Ca3Zn4 (Immm), (010) surface, 6.6 Å film; GGA-PBEsol; vacuum work function: 3.15 eV
Cs2LiTlCl6 (Fm-3m), Pb on the Li site, 1-in-4 replacement; SG4 (remark: doubtful); substitution energy: 1.67 eV
LaSO (Cmce); r²SCAN; average volume per atom: 19.5 A^3/atom [experiment: volume 19.43 Å³/atom (diffraction)]
TiMnTe8 (P422); r²SCAN (remark: doubtful); average volume per atom: 31.1 A^3/atom
ScHf3Te8 (C2/m), neutral N interstitial, 24-atom cell; r2SCAN+rVV10; DOS within ~0.4 eV of E_F: 0.357 states/eV per atom
V2CoNiSi2 (R-3m); r²SCAN; a-axis lattice constant: 3.866 Å; cell length c: 18.84 Å
Fe6CoNi (R-3m), neutral Ni antisite on the Fe site (next to 3 Co, 4 Fe and 1 Ni), 32-site supercell, all Δμ = 0 relative to the elemental phases; GGA-PBEsol; defect formation energy: 0.23 eV
MgSe2 (Pnnm), neutral Mg interstitial, 24-atom cell; HSE; calculated widest DOS gap near the Fermi level E_F: 1.851 eV; calculated energy gap between occupied and unoccupied states: 1.851 eV
SrZn2AlSi (I4mm); DFT-LDA; DOS within ~0.2 eV of E_F: 0.234 states/eV per atom
Au5AgZn4(110) (P4/mmm), film 4.3 angstroms in thickness; GGA-PBEsol; calculated band gap: 0.00 eV
B2 VRu, Pb on the vanadium site, 1-in-16 replacement; MS-PBEl (remark: doubtful: it includes the strain energy of another functional's geometry); substitution energy: 1.84 eV
CaCrO3, (001) film, roughly 8 Å in thickness, outermost O sites occupied by S; r²SCAN; calculated band gap: 0.00 eV
ordered Sc0.8Ga0.2N (I4/mmm), In on the Sc site (site 2 of 2), 1-in-20 replacement; HSE; calculated widest DOS gap near the Fermi level E_F: 1.418 eV; calculated energy gap between occupied and unoccupied states: 1.418 eV
Sc6FeZn5 (C2/m), Lu on the Sc site (next to 1 Fe, 6 Sc and 7 Zn), 1-in-12 replacement; WC (remark: doubtful: it includes the strain energy of another functional's geometry); substitution energy: 0.15 eV
CaMnCl6 (C2); HSE; calculated band gap: 2.03 eV
PbClI(100) (P4/nmm), film 7.1 angstroms in thickness; r2SCAN+rVV10; IP: 6.59 eV
Si4CGe3 (I-42m), (100) surface, 13.1 Å film; r²SCAN; EA: 4.76 eV
Fe3Sn (P63/mmc), Ni on the Fe site, 1-in-18 replacement; r²SCAN; DOS within ~0.4 eV of E_F: 0.523 states/eV per atom; spin polarization ratio near the Fermi energy: -27.44 %; net magnetic moment of the simulation cell (spin only): 43.35 μB; maximum site-projected spin moment: 2.662 μB
Hf2Zr5C3N4 (Cm), neutral Zr vacancy (site 1 of 5), 42-atom cell, from the pure elements; r²SCAN; defect formation energy: 7.83 eV
Y3RhPd2Sn3 (P31m); r²SCAN (remark: doubtful: the k-mesh, or the interpolation on it, may be too coarse); DOS within ~0.4 eV of E_F: 0.382 states/eV per atom
SiSSe (P21/c), sheet, 2 layers; rVV10; IP: 6.19 eV
La6YS8 (I4/mmm), neutral Y antisite on the La site, 30 atoms per supercell; r2SCAN+D3(BJ)-ATM; DOS within ~0.4 eV of E_F: 0.446 states/eV per atom
CaLaZn (I4mm), neutral La-on-Ca antisite, 27-atom cell; HISS; DOS within ~0.4 eV of E_F: 0.739 states/eV per atom
In7P2As4Sb (R3m), neutral Sb-on-As antisite (site 3 of 4), 42-atom cell; HISS; calculated energy gap between occupied and unoccupied states: 0.056 eV